Calculated properties

[PBEsol] IrNi3Cu2 intermetallic in P-3m1: elastic constant C13 = 136.6 GPa, elastic constant C33 = 392.1 GPa, elastic constant C44 = 76.43 GPa, maximum atom-resolved spin moment = 0.358 μB, isotropic Poisson ratio (VRH) = 0.319, polycrystalline P-wave velocity = 5.407 km/s
[BEEF-vdW] UNi4Al intermetallic in F-43m, +3% (001) biaxial strain, out-of-plane dimension fixed: density of electronic states g(E) within roughly 0.2 eV on either side of the Fermi level = 1.882 states/eV per atom, ΔE vs. the undeformed cell = 24.25 meV atom⁻¹, average in-plane stress (tensile positive) = 8.803 GPa
[rev-vdW-DF2] CrAsSe4 in C2/m, spins 120° spiral: net magnetic moment μ = 0.0 Bohr magnetons per atom
[HSE06] SnGeSi in P-3m1: theoretical band gap = 0.0 eV
[HSE06] calcium strontium titanium oxide (CaSrTi2O6) in I-42m, at p = 4 GPa: theoretical band gap = 3.8 eV
[rev-vdW-DF2] gold aluminum gallium selenide (Au2AlGaSe4) in I222: theoretical band gap = 0.7 eV
[PBEsol] AgCu2I4 in P-42m: V/N = 31 Å^3/atom
[r2SCAN] PbCd3SeTe3 in Pmm2, +0.5% biaxial strain in the (001) plane: CBM effective mass = 0.27 m_e
[r2SCAN] SnIn2Br2I4 in C2/m: theoretical smallest direct gap = 0.728 eV
[r2SCAN] ZrSiC2 in Pmm2: D_calc = 4.716 g/cm³, average nearest-neighbor distance = 1.843 Å, unit-cell parameter a = 2.643 Å, lattice parameter b = 3.103 Å, unit-cell edge length c = 6.155 Å, ⟨d⟩ from the Zr site to its 2 NNs = 2.310 Å
[rVV10] C6H8O5 in P2/c, at p = 2 GPa: V/N = 8 Å^3/atom; vs experimental value: C6H8O5 (P2/c) at ambient pressure: volume = 8.54 Å³/atom (203 K, diffraction)
[r2SCAN] Ni3Ru3Ge2Si2 in Cm, ε_biax = +0.5% in the (010) plane: unit-cell parameter a = 12.46 Å, lattice parameter b = 3.819 Å, unit-cell edge length c = 6.956 Å, D_calc = 8.195 g/cm³, average nearest-neighbor distance = 2.358 Å, min. Ru–1NN distance = 2.392 Å
[r2SCAN] thallium rhodium fluoride (Tl2RhF6) in Fm-3m, [110] axis strained by -3%, remaining dimensions unchanged: spin polarization around the Fermi energy = -87.76 %, maximum atom-resolved spin moment = 0.582 μB, ΔE vs. the undeformed cell = -3.087 meV atom⁻¹, uniaxial stress (+ tensile, − compressive) = -1.223 GPa
[PET-OMAD-S (machine-learned potential)] SrScS2 in R-3m (remark: without LO-TO splitting): maximum zone-center phonon frequency (no LO-TO splitting) = 299 cm^-1
[HSEsol] C8H6N2O2Te4 in P-1, +3% (010) biaxial strain, out-of-plane dimension fixed: theoretical band gap = 0.3 eV
[PET-OMat-S (machine-learned potential)] copper aluminum indium selenide (CuAl3In2Se8) in P-4 (remark: without LO-TO splitting): maximum zone-center phonon frequency (no LO-TO splitting) = 371 cm^-1
[PBEsol] titanium tritelluride (TiTe3) in P4/mmm, ε_biax = -2% in the (110) plane: net magnetic moment μ = 0.5 Bohr magnetons per atom
[PBEsol] HfTi2Ni4Sb4 in Ama2: CBM effective mass = 1.26 m_e
[LDA] carbon diselenide (CSe2) in P42/mnm, at p = 4 GPa: CBM effective mass = 0.60 m_e
[HSE06] Ga2Zn6Ag3BO12 in I222, +2.25% (010) biaxial strain, out-of-plane dimension fixed: theoretical smallest direct gap = 1.598 eV
[HSE12s] lead tetroxide (Pb3O4) in P21/c, fixed Sn3O4 cell: theoretical band gap = 2.8 eV; vs experimental value: unstrained Pb3O4 (red lead, P42/mbc): band gap = 2.14 eV
[r2SCAN] Ta4CrW3N4 in I4mm, +3% biaxial strain in the (001) plane, other dimensions held: theoretical band gap = 0.0 eV
[PBEsol] UGeS in P4/nmm: bulk modulus K = 112 GPa
[PBEsol+DMFT] RhCo3Ni2Ga6 in I4/mmm: theoretical band gap = 0.0 eV